Q: What does GGA-PBE give for LaUSe₂ (lanthanum uranium selenide) [No. 166]?
A: The V/N is 26.1 Å³/atom.

Q: What does r²SCAN give for Os₃RhSi₄ (osmium rhodium silicide) [No. 146]?
A: The V/N is 13.4 Å³/atom.

Q: What does r2SCAN+rVV10 give for GeAs₂Te [No. 160]?
A: The V/N is 25.0 Å³/atom.

Task: estimate the r2SCAN+rVV10 result for wurtzite MgTe [P63mc].
Answer: V/N 33.4 Å³/atom
Experiment gives it a volume of 32.42 Å³/atom (diffraction).